Simulation summary

| compound | space group | lab value | functional | remark | result |
|---|---|---|---|---|---|
| DyPd2Ga3 | P6/mmm | - | r²SCAN | - | crystal density 9.42 g/cc; E_hull (compound itself excluded from the hull) 6 meV atom⁻¹; Fermi-level density of states 0.32 per eV per atom |
| CrVO4-type InPO4 | Cmcm | - | r²SCAN | - | ε_s 8.5 |
| Be2As2Te | P222_1 | - | HSE | - | calculated VBM–CBM gap 1.87 eV |
| PClO3 | P2_1 | - | vdW-DF3-opt2 | - | formation energy per atom -1.40 eV per atom |
| KBr2Cl | P4/mmm | - | r2SCAN+rVV10 | without LO-TO splitting | highest Γ-point phonon frequency 266 cm-1 |
| Ti3ZnB4 | P-6m2 | - | GGA-PBEsol | - | square-wire resistivity ρ (w = 8 nm, T = 300 K) 29.8 μΩ cm; phonon-limited mass resistivity at room temperature 127.9 μΩ cm g/cm³ |
| NaBiPo2 | R-3m | - | r²SCAN | - | net magnetic moment μ 0.00 μB per atom |
| ZrTa2Tc2Os | P3m1 | - | r²SCAN | - | formation energy per atom -0.57 eV per atom |
| delta-TaN | Fm-3m | - | r²SCAN | - | highest zone-centre vibrational wavenumber excluding the longitudinal-optical (LO) shift 392 cm-1; lowest optical phonon frequency 392 cm-1; phonon ω_rms 277 cm-1 |
| KNbS2 | P6_3/mmc | - | HSE | - | net magnetic moment μ 0.00 μB per atom |
| HfMoSe4 | Pm | - | r2SCAN+rVV10 | - | net magnetic moment μ 0.00 μB per atom |
| LiTiON | Pmmn | - | r²SCAN | - | electron DOS mass 1.33 m_0; electron effective mass in the lightest direction 0.16 m_0; vertical energy gap from the conduction band edge to the next band up 2.52 eV; density of states effective mass of holes m_dh 1.20 m_0; lowest hole effective mass in any crystal direction 0.17 m_0; vertical energy spacing from the valence band edge to the next band below 1.03 eV |
| CuScOS | P4/nmm | - | r²SCAN | - | crystal density 4.79 g/cc; E_hull (compound itself excluded from the hull) 82 meV atom⁻¹; cohesive energy 5.52 eV per atom |
| CaNd3ON3 | P4/mmm | - | HSE | 4f levels left out | calculated VBM–CBM gap 0.75 eV |
| Ga(H2PO2)3 | R-3 | - | r²SCAN | - | net magnetic moment μ 0.00 μB per atom |
| alpha-Ta2C | P-3m1 | volume = 13.77 Å³/atom (293 K, diffraction) | r2SCAN+rVV10 | - | cell volume per atom 13.7 A^3/atom |